La₂RuFeSi₂ [P4̄m2, no. 115]
functional: LDA (VWN)
density of states within about 0.2 eV of the Fermi level: 0.818 states/eV per atom

HfTiSe₂Te₂, free-standing 2D crystal, +0.5% uniaxial strain along a shortest lattice vector
functional: PBEsol
remark: doubtful
work function: 4.92 eV

Re₅As₄ [I4/m, no. 87]
functional: AM05
formation energy: 0.17 eV/atom

alpha-Ti, +1% biaxial strain in the (0001) plane
functional: PET-MAD-S 1.6 (machine-learned potential)
lowest optical phonon at the zone centre (negative if imaginary): 114.8 cm⁻¹

Cd₅ZnS₅Se [P3m1, no. 156], at 0.5 GPa
functional: PBE
change in volume: -0.924 %

TiNb₂MoN₄ [P3̄m1, no. 164], -0.5% biaxial strain in the (0001) plane
functional: rev-vdW-DF2
density of states within about 0.2 eV of the Fermi level: 0.390 states/eV per atom

CdHgTe2 [P3m1]
functional: Stillinger-Weber (force field)
shear modulus (Hill average): 17.09 GPa
Young's modulus (Hill average): 45.22 GPa
elastic constant C11: 66.65 GPa
elastic constant C12: 31.96 GPa
elastic constant C13: 28.84 GPa
elastic constant C33: 69.63 GPa

Ti₂MoN₃ [P3̄m1, no. 164], at 4.5 GPa
functional: PBEsol
change in volume: -1.345 %

RuCo2Si6 [P-3m1], +2% biaxial strain in the (11-20) plane, other dimensions held
functional: PBEsol
remark: doubtful
energy relative to the unstrained cell: 13.31 meV/atom

Pb₂SrTi₃O₉ [Amm2, no. 38]
functional: PBEsol
volume: 12.2 Å³/atom

alpha-CdSO4 [Pmn21]
functional: PBEsol
lattice constant a: 6.519 Å
lattice constant b: 4.737 Å
lattice constant c: 4.768 Å
density: 4.702 g/cm³
mean distance to the nearest neighbour: 1.612 Å
measured: a = 6.558, b = 4.698, c = 4.719 Å (diffraction, on the paper's own axes), density = 4.691 g/cm³ (given as specific gravity)

CuInOS [Pmm2, no. 25], on the lattice of NaInOS
functional: PBE
mean distance to the nearest neighbour: 2.199 Å
mean distance from the Cu site to its 2 nearest neighbours: 2.273 Å

FePTe₃, free-standing 2D crystal, +2% uniaxial strain in its plane, at right angles to a shortest lattice vector
functional: LDA
mean distance to the nearest neighbour: 2.438 Å
height between the outermost atoms: 2.934 Å
shortest distance from P to its first shell of neighbours: 2.148 Å
longest distance from P to its first shell of neighbours: 2.148 Å
transverse strain in the plane: -0.681 %

HfTi₂NiSi₄ [Pm, no. 6], at 10 GPa
functional: PBEsol
change in volume: -7.192 %

cubic AgTaO₃, -3% biaxial strain in the (001) plane, other dimensions held
functional: LDA
lowest optical phonon at the zone centre (negative if imaginary): -171.2 cm⁻¹

Mn₆Ga₂CN [P4/mmm, no. 123], -2.25% uniaxial strain along [001]
functional: PBE
mean transverse strain: 0.460 %